First-principles data

Task: estimate the r2SCAN result for monoclinic Pb2Cd2S3Te (Pm) (uniaxial strain ε = +3% along [010]) (remark: without LO-TO splitting).
Answer: ω_max(Γ) 286 1/cm

Task: estimate the PET-OMAD-S (machine-learned potential) result for MgO (P63/m) (remark: without LO-TO splitting).
Answer: ω_max(Γ) 662 1/cm
Experimentally, MgO (rocksalt, Fm-3m) has a highest zone-centre phonon of 396 cm⁻¹ (single crystal, 300 K, infrared spectroscopic ellipsometry).

Q: What does r2SCAN give for tetragonal Sr2NbSnO6 (I4/m) (remark: without LO-TO splitting)?
A: The ω_max(Γ) is 562 1/cm.

Task: estimate the HSE06 result for orthorhombic Ti2CuAl (Amm2) (remark: without LO-TO splitting).
Answer: ω_max(Γ) 375 1/cm

Q: What does HSE06 give for tetragonal Mg3SnTe4 (P4/mmm) (remark: without LO-TO splitting)?
A: The ω_max(Γ) is 207 1/cm.

Task: estimate the HSE06 result for tetragonal Cs2K2Mg4SbP3 (I4mm) (remark: without LO-TO splitting).
Answer: ω_max(Γ) 339 1/cm

Task: estimate the PET-OMat-S (machine-learned potential) result for tetragonal CsRbH2Cl4 (I422) (remark: without LO-TO splitting).
Answer: ω_max(Γ) 878 1/cm

Q: What does MACE-MPA-0 (machine-learned potential) give for rhombohedral Cd4Zn3S6Se (R3m) (pressure: 1 GPa) (remark: without LO-TO splitting)?
A: The ω_max(Γ) is 316 1/cm.